First-principles data

With GFN1-xTB (tight binding), we obtain for h-BN (biaxial ε∥ = +1.5%, (0001) plane) an average volume per atom of 9.4 Å³/atom. In experiments on unstrained BN (P63/mmc), the volume is 9.04 Å³/atom (diffraction).
With DFT-PBEsol, we obtain for Cd7Si in P4/mmm an average volume per atom of 20.5 Å³/atom.
With GFN1-xTB (tight binding), we obtain for SnSi3 in Fmm2 an average volume per atom of 25.4 Å³/atom.
Calculations on LiTaO3 in Pnma with DFT-PBEsol yield an average volume per atom of 10.2 Å³/atom. Experiment gives LiTaO3 (R3c) a volume of 10.57 Å³/atom (293 K, diffraction).
Calculations on LiAuSe in P63/mmc with r²SCAN+SOC yield an average volume per atom of 20.2 Å³/atom.
With DFT-PBEsol, we obtain for LiBiZr2O6 in Pmm2 an average volume per atom of 14.0 Å³/atom.
Calculations on ScGe2TaO6 in Fm-3m with AM05 yield an average volume per atom of 12.7 Å³/atom.
With SevenNet-l3i5 (machine-learned potential), we obtain for Ga3AlP4 in P3m1 an average volume per atom of 20.9 Å³/atom.